Simulation summary

Calculations on the lutetium bismuth oxide LuBi3O6 (space group R3, no. 146) with r²SCAN yield a cell volume per atom of 15.7 A^3/atom.

With r²SCAN, we obtain for the potassium bismuth fluoride KBiF4 (space group Pnma, no. 62) a cell volume per atom of 15.0 A^3/atom.

With r²SCAN+U, we obtain for the nickel palladium rhodium oxide NiPdRh2O6 (space group R3, no. 146) a cell volume per atom of 10.4 A^3/atom.

With GGA-PBEsol, we obtain for Nb4CN3 (space group P3m1, no. 156) a cell volume per atom of 10.6 A^3/atom.

With r²SCAN, we obtain for the tungsten molybdenum rhenium carbide W5Mo4Re3C12 (space group P-6, no. 174) a cell volume per atom of 10.2 A^3/atom.

Calculations on the barium magnesium tungsten nitride BaMg2WN4 (space group I-42m, no. 121) with r²SCAN yield a cell volume per atom of 14.8 A^3/atom.

With r²SCAN, we obtain for GdB3O6 (space group P-1, no. 2) a cell volume per atom of 11.4 A^3/atom. As measured, GdB3O6 (C2/c) has a volume of 9.81 Å³/atom (diffraction).

Calculations on the chromium ruthenium oxide Cr2RuO6 (space group P42/mnm, no. 136) with r²SCAN+U yield a cell volume per atom of 10.0 A^3/atom.

With r²SCAN+U, we obtain for the aluminum chromium vanadium oxide Al2CrV3O12 (space group C2/m, no. 12) a cell volume per atom of 10.8 A^3/atom.

With rev-vdW-DF2, we obtain for ZnAs2Cl2 (space group P2/m) a cell volume per atom of 25.4 A^3/atom.

With r²SCAN, we obtain for the cesium gallium bromide CsGaBr4 (space group Pnma, no. 62) a cell volume per atom of 39.0 A^3/atom.

Calculations on ZnAl2SiAs4 (space group I-42m, no. 121) with r²SCAN yield a cell volume per atom of 22.2 A^3/atom.

Calculations on the calcium molybdenum oxide CaMo2O4 (space group P-1, no. 2) with HSE yield a cell volume per atom of 12.0 A^3/atom.

With r²SCAN, we obtain for Mg3WN4 (space group Pmn21) a cell volume per atom of 12.8 A^3/atom.

With r²SCAN, we obtain for L21 Mn2TiSi a cell volume per atom of 11.9 A^3/atom.

Calculations on the rubidium scandium titanium oxide RbScTi2O6 (space group R-3, no. 148) with PBE0 yield a cell volume per atom of 16.1 A^3/atom.

Calculations on the copper sulfide Cu2S (space group Cmcm, no. 63) with HSE yield a cell volume per atom of 17.2 A^3/atom. Measurements on Cu2S (P43212) find a volume of 15.02 Å³/atom (diffraction).

With r²SCAN+rVV10, we obtain for La4Mg2N4S (space group P-3m1, no. 164) a cell volume per atom of 17.6 A^3/atom.

Calculations on YCuSi2 (space group Cmcm) with r²SCAN+rVV10 yield a cell volume per atom of 16.7 A^3/atom.

With r²SCAN+rVV10, we obtain for ordered SnAs0.25P0.75 (space group P-3, no. 147) a cell volume per atom of 26.0 A^3/atom.

Calculations on the palladium telluride PdTe (space group R3m, no. 160) with r²SCAN yield a cell volume per atom of 23.0 A^3/atom. Experimentally, PdTe (P63/mmc) has a volume of 21.17 Å³/atom (diffraction).

Calculations on BeB6C (space group C2/m) with r²SCAN yield a cell volume per atom of 7.1 A^3/atom.

With r²SCAN, we obtain for HgW6O18 (space group P6) a cell volume per atom of 13.8 A^3/atom.

With r²SCAN, we obtain for MgTiAs2O8 (space group Cmm2) a cell volume per atom of 9.7 A^3/atom.

Calculations on NiCuSi4 (space group P4/mmm) with GGA-PBEsol yield a cell volume per atom of 13.9 A^3/atom.

Calculations on the titanium chromium germanide Ti3Cr2Ge3 (space group P63/mcm, no. 193) with r²SCAN yield a cell volume per atom of 15.1 A^3/atom.

Calculations on Na3PO4 (space group R3c, no. 161) with r²SCAN yield a cell volume per atom of 12.2 A^3/atom.

Calculations on AgAlSi2As4 (space group I-42m, no. 121) with r²SCAN yield a cell volume per atom of 22.3 A^3/atom.

With r²SCANh, we obtain for the bismuth oxide Bi2O3 (space group Pnma, no. 62) a cell volume per atom of 16.6 A^3/atom. In the lab, Bi2O3 (P-421c) shows a volume of 16.91 Å³/atom (diffraction).

With r²SCAN+D4, we obtain for the bismuth sulfide Bi2S3 (space group R-3m, no. 166) a cell volume per atom of 26.4 A^3/atom. Experiment gives Bi2S3 (Pnma) a volume of 25.35 Å³/atom (diffraction).

With r²SCAN+U, we obtain for KVO3 (space group Pbcm) a cell volume per atom of 15.7 A^3/atom. In experiments on KVO3 (Pbcm), the volume is 15.87 Å³/atom (diffraction).

Calculations on Pb2Cu2Sn2Se3S2 (space group C2/m, no. 12) with r²SCAN yield a cell volume per atom of 24.9 A^3/atom.